Calculated properties

MoTa3Se8 (Imm2, no. 44), -0.5% strain applied along the [100] axis by rev-vdW-DF2 -> N(E) within ~0.4 eV of E_F 0.612 states/eV per atom, E_strained − E_unstrained 0.298 meV/atom, longitudinal stress in uniaxial tension (+) or compression (−) -0.719 GPa
AlFe4VSi2 (R3m, no. 160), [0001] axis strained by -2.4%, remaining dimensions unchanged by DFT (r2SCAN) -> mean nearest-neighbour distance 2.315 Å, min. Fe–1NN distance 2.269 Å, longest Fe bond length in the first coordination shell 2.809 Å
TiCdN2 (I41/amd, no. 141) by hybrid DFT (HSE06) -> theoretical electronic band gap 0.81 eV
C5H9NO6S (P-1, no. 2) by r2SCAN+D4 -> theoretical electronic band gap 3.43 eV
Ir3Ta (I4/mmm, no. 139) by DFT (r2SCAN) -> transverse sound velocity v_t of the polycrystalline aggregate 3.149 km s⁻¹, elastic Debye temperature θ_D 423.2 K
Ag3LiNa2C6 (R32, no. 155) by BEEF-vdW -> hole effective mass (harmonic mean over directions) 1.852 mₑ, median optical transition energy 5.921 eV
zirconium monotelluride (Fm-3m, no. 225) by DFT (r2SCAN) -> density ρ 7.185 g/cm3, mean nearest-neighbour distance 2.935 Å, lattice parameter a 5.870 Å, minimum nearest-neighbour distance for Zr 2.935 Å
PtCu5Al (R3m) by EV93 -> N(E) within ~0.2 eV of E_F 0.356 states/eV per atom
NiCu2Ba2O2Se2 (I4/mmm, no. 139) by DFT-PBEsol -> net spin moment 0.06 μB/atom
Ru3WTi2Ta2 (P4mm, no. 99) by SevenNet-0 (machine-learned potential) -> c44 39.30 GPa, ν_VRH 0.411, polycrystalline longitudinal sound velocity 4.439 km s⁻¹, transverse sound velocity v_t of the polycrystalline aggregate 1.723 km s⁻¹, elastic Debye temperature θ_D 231.7 K
GaNiV4C2 (P-6m2, no. 187) by DFT (r2SCAN) (remark: doubtful: two programs disagree under PBEsol) -> optical constant k at λ = 589 nm 3.345
Tl2BeGeTe4 (Fmm2, no. 42) by hybrid DFT (HSE06) -> theoretical electronic band gap 0.24 eV
GaAgZn2Se4 (Amm2, no. 38) by DFT-PBEsol -> formation energy per atom -0.46 eV/atom
Li6NiOF6 (I4/mmm) by PBE+U -> atomic volume 8.6 A^3/atom
Al5CuCo (R3m, no. 160) by DFT-PBEsol -> net spin moment 0.07 μB/atom
InGaS3 (P61), +1% biaxial strain in the (0001) plane by PET-OMAD-S (machine-learned potential) -> E_strained − E_unstrained 0.790 meV/atom, average of the two in-plane principal stresses (tension taken as positive) 0.534 GPa
NiBaO2 (P3121, no. 152), ↑↑↓ spin order by LDA+U (remark: doubtful) -> energy relative to the FM-initialized state 12.91 meV per Ni atom
BiSnPd2Au (P3m1, no. 156) by DFT-PBEsol -> minimum optical phonon frequency ω_min at the Γ point (imaginary modes negative) 50.22 cm-1, reflectivity R(λ = 589 nm) 69.31 %, real refractive index (589 nm) 2.469, optical constant k at λ = 589 nm 4.488, real refractive index (193 nm) 0.997, optical constant k at λ = 193 nm 1.630
Ga2Mn6C (Fm-3m, no. 225) by DFT (r2SCAN) (remark: doubtful) -> formation energy per atom -0.15 eV/atom
ZnAgGd2 (P4/mmm, no. 123), +2% (001) biaxial strain, out-of-plane dimension fixed by PBEsol+U -> N(E) within ~0.2 eV of E_F 0.741 states/eV per atom, mean magnitude of the group velocity on the Fermi surface 3.483 10⁵ m/s, near-E_F spin polarization 27.05 %, highest spin magnetic moment among all atomic sites 7.024 μB
PdScLiGe (P-43m, no. 215), (111) biaxial strain, ε = -1.5% by PBEsol+DMFT -> maximum dynamically screened moment of a d shell in the paramagnetic state 0.000 μB, instantaneous d-shell moment (maximum over sites) 0.782 μB, quasiparticle mass renormalization 1.003
YbSb2O4I (P4/mmm) by optPBE-vdW (remark: 4f levels left out) -> theoretical electronic band gap 0.00 eV
Pt2Sn3 (P21/m), +3% biaxial strain in the (010) plane, other dimensions held by DFT-PBEsol -> N(E) within ~0.2 eV of E_F 0.387 states/eV per atom, E_strained − E_unstrained 25.04 meV/atom, average of the two in-plane principal stresses (tension taken as positive) 5.338 GPa
Sn3Ge3Cl16 (P1), +4.5% uniaxial strain along [100] by DFT (LDA) -> hole effective mass (harmonic mean over directions) 1.218 mₑ
RhAuCs2F6 (Fm-3m, no. 225) by DD-r2SCANH -> theoretical electronic band gap 3.89 eV
Zr3SnN (Cmcm), on the lattice of Ti3SnN by DFT-PBEsol -> elastic Debye temperature θ_D 442.1 K
SnMg2SiN4 (I-42m, no. 121), +0.5% strain applied along the [001] axis by DSH -> theoretical electronic band gap 3.25 eV
BeCd3S2Te2 (Pm, no. 6), (001) biaxial strain, ε = +1.5% by LC-ωPBE -> theoretical minimum direct band gap 6.082 eV
A15 trichromium silicide by AM05 -> atomic volume 11.0 A^3/atom [experimental value: volume = 11.81 Å³/atom (diffraction)]
Ni5Lu (P6/mmm, no. 191), +1% strain applied along the [0001] axis by hybrid DFT (HSE06) -> theoretical electronic band gap 0.00 eV
NiNbSi (Imma, no. 74) by SevenNet-0 (machine-learned potential) -> minimum optical phonon frequency ω_min at the Γ point (imaginary modes negative) 86.60 cm-1
Cd2ZnBe2SSe4 (Cm, no. 8), P1 ordered phase, 50% dissimilar pairs by PET-MAD-S 1.6 (machine-learned potential) -> formation energy per atom -0.83 eV/atom